Simulation summary

| formula | space group | case | experiment | theory | remark | result |
|---|---|---|---|---|---|---|
| niggliite (PtSn) | - | -3.6% (0001) biaxial strain, out-of-plane dimension fixed | - | optB88-vdW | - | density of states within about 0.2 eV of the Fermi level 0.385 states/eV per atom; mean Fermi velocity 8.978 10⁵ m/s; energy relative to the unstrained cell 53.78 meV/atom; mean in-plane stress, positive in tension -12.57 GPa |
| AlB2-type yttrium diboride | - | P = 12 GPa | - | PBE | - | density of states within about 0.2 eV of the Fermi level 0.324 states/eV per atom; mean Fermi velocity 5.974 10⁵ m/s |
| MgCu2-type ScAl2 | - | - | - | PBEsol+SOC | - | density of states within about 0.2 eV of the Fermi level 0.607 states/eV per atom |
| CuAg2Sn | Fm-3m | - | - | LDA | - | density of states within about 0.2 eV of the Fermi level 0.211 states/eV per atom; mean Fermi velocity 12.03 10⁵ m/s |
| B2 MgAg | Pm-3m | at 10 GPa | - | LDA | - | density of states within about 0.2 eV of the Fermi level 0.252 states/eV per atom; mean Fermi velocity 13.05 10⁵ m/s |
| ScMgGe | P63/mmc | - | - | optB86b-vdW | - | density of states within about 0.2 eV of the Fermi level 0.477 states/eV per atom |
| B2 MgPd | - | +2% (001) biaxial strain, out-of-plane dimension fixed | - | MS2 | - | density of states within about 0.2 eV of the Fermi level 0.429 states/eV per atom; mean in-plane stress, positive in tension 3.255 GPa |
| ZrC2 | P6/mmm | fixed ZrB2 cell | - | WC | - | density of states within about 0.2 eV of the Fermi level 0.324 states/eV per atom; mean Fermi velocity 7.975 10⁵ m/s |
| L12 LaPd3 | - | - | - | r2SCAN | doubtful | density of states within about 0.2 eV of the Fermi level 0.233 states/eV per atom |
| Ti2AlN | P63/mmc | -3% biaxial strain in the (0001) plane, other dimensions held | - | PBEsol | - | density of states within about 0.2 eV of the Fermi level 0.435 states/eV per atom; energy relative to the unstrained cell 31.79 meV/atom; mean in-plane stress, positive in tension -14.13 GPa |
| NiAgRh2 | I4/mmm | - | - | PBEsol | - | density of states within about 0.2 eV of the Fermi level 1.459 states/eV per atom; mean Fermi velocity 2.950 10⁵ m/s; spin polarisation near the Fermi level -0.31 %; shear modulus (Hill average) 75.69 GPa; Young's modulus (Hill average) 202.9 GPa; elastic constant C11 281.9 GPa |
| hcp elemental cadmium | - | +0.75% equibiaxial strain in (10-10) | - | PBE | doubtful | density of states within about 0.2 eV of the Fermi level 0.271 states/eV per atom; energy relative to the unstrained cell 1.024 meV/atom |
| rock-salt yttrium monoarsenide | Fm-3m | - | - | WC | - | density of states within about 0.2 eV of the Fermi level 0.116 states/eV per atom; Drude plasma energy (mean over directions) 2.515 eV; resistivity times mean free path, ρλ (mean over directions) 56.60 10⁻¹⁶ Ω m² |
| B1 tantalum(IV) carbide | - | - | - | PBE | - | density of states within about 0.2 eV of the Fermi level 0.315 states/eV per atom; mean Fermi velocity 9.678 10⁵ m/s |
| TiAlN2 | P4/mmm | - | Ti0.5Al0.5N (alloy): Young's modulus 450 GPa (film, sputtered coating, approximate value, residual stress -1.5 GPa) | LDA | - | density of states within about 0.2 eV of the Fermi level 0.251 states/eV per atom; mean Fermi velocity 6.740 10⁵ m/s; shear modulus (Hill average) 204.7 GPa; Young's modulus (Hill average) 497.3 GPa; elastic constant C11 602.5 GPa; elastic constant C12 134.8 GPa |
| CoPtNiAl3 | P4mm | - | - | PBEsol | - | density of states within about 0.2 eV of the Fermi level 0.489 states/eV per atom; shear modulus (Hill average) 75.19 GPa; Young's modulus (Hill average) 199.3 GPa; elastic constant C11 262.6 GPa; elastic constant C12 138.2 GPa; elastic constant C13 171.5 GPa |
| WGeTa | I4mm | - | - | PBEsol | - | density of states within about 0.2 eV of the Fermi level 0.728 states/eV per atom; mean Fermi velocity 4.665 10⁵ m/s; shear modulus (Hill average) 81.06 GPa; Young's modulus (Hill average) 216.9 GPa; elastic constant C11 311.2 GPa; elastic constant C12 172.5 GPa |
| IrSn2 | Fm-3m | - | - | SCAN | - | density of states within about 0.2 eV of the Fermi level 0.380 states/eV per atom |
| molybdenum | - | P = 5 GPa | Mo (Im-3m) at ambient pressure: C12 161.6 GPa (298 K, ultrasonic pulse superposition); Mo (bcc, Im-3m) at ambient pressure: shear modulus 122 GPa, Young's modulus 330 GPa (293 K), C11 450 GPa | PBE | - | density of states within about 0.2 eV of the Fermi level 0.627 states/eV per atom; mean Fermi velocity 7.881 10⁵ m/s; shear modulus (Hill average) 124.0 GPa; Young's modulus (Hill average) 324.5 GPa; elastic constant C11 489.8 GPa; elastic constant C12 178.2 GPa |
| InAl | Fd-3m | - | - | PBE | - | density of states within about 0.2 eV of the Fermi level 0.477 states/eV per atom |
| B2 HfRu | Pm-3m | - | - | PBE | - | density of states within about 0.2 eV of the Fermi level 0.223 states/eV per atom; mean Fermi velocity 6.237 10⁵ m/s; shear modulus (Hill average) 97.73 GPa; Young's modulus (Hill average) 251.8 GPa; elastic constant C11 375.1 GPa; elastic constant C12 109.6 GPa |
| TiMo | Pm-3m | - | - | LDA | - | density of states within about 0.2 eV of the Fermi level 1.594 states/eV per atom; mean Fermi velocity 4.522 10⁵ m/s; elastic constant C11 255.9 GPa; elastic constant C12 166.3 GPa; elastic constant C44 -0.68 GPa |
| nickeline (nickel monoarsenide) | P6_3/mmc | - | - | r2SCAN | - | density of states within about 0.2 eV of the Fermi level 0.486 states/eV per atom; Drude plasma energy (mean over directions) 6.630 eV; Drude plasma energy (in the basal plane) 6.522 eV; Drude plasma energy (along c) 6.841 eV; resistivity times mean free path, ρλ (mean over directions) 8.646 10⁻¹⁶ Ω m²; resistivity times mean free path, ρλ (in the basal plane) 9.058 10⁻¹⁶ Ω m² |
| Ru3Ag | P4/mmm | - | - | PBE | - | density of states within about 0.2 eV of the Fermi level 1.285 states/eV per atom |
| RuCu2Al | Fm-3m | - | - | r2SCAN+rVV10 | - | density of states within about 0.2 eV of the Fermi level 0.603 states/eV per atom; mean Fermi velocity 3.751 10⁵ m/s |
| L21 TiCu2Al | - | - | - | LDA | - | density of states within about 0.2 eV of the Fermi level 0.408 states/eV per atom; mean Fermi velocity 5.126 10⁵ m/s; shear modulus (Hill average) 67.42 GPa; Young's modulus (Hill average) 177.6 GPa; elastic constant C11 202.2 GPa; elastic constant C12 141.2 GPa |
| TiZrN2 | P-6m2 | - | - | PBE | - | density of states within about 0.2 eV of the Fermi level 0.286 states/eV per atom |
| fluorite-type PtSn2 | - | - | - | r2SCAN | - | density of states within about 0.2 eV of the Fermi level 0.305 states/eV per atom; mean Fermi velocity 9.589 10⁵ m/s |
| NbTaMo2 | Cmmm | - | - | PBE | - | density of states within about 0.2 eV of the Fermi level 0.691 states/eV per atom |
| WTiN | R3m | - | - | LDA | - | density of states within about 0.2 eV of the Fermi level 0.553 states/eV per atom; mean Fermi velocity 4.079 10⁵ m/s |
| gallium sesquiselenide | R-3c | - | - | r2SCAN | doubtful | density of states within about 0.2 eV of the Fermi level 0.012 states/eV per atom |
| RuNbN2 | P-6m2 | - | - | PBEsol | - | density of states within about 0.2 eV of the Fermi level 0.906 states/eV per atom; mean Fermi velocity 2.566 10⁵ m/s; Drude plasma energy (mean over directions) 4.263 eV; Drude plasma energy (in the basal plane) 4.055 eV; Drude plasma energy (along c) 4.650 eV; resistivity times mean free path, ρλ (mean over directions) 8.321 10⁻¹⁶ Ω m² |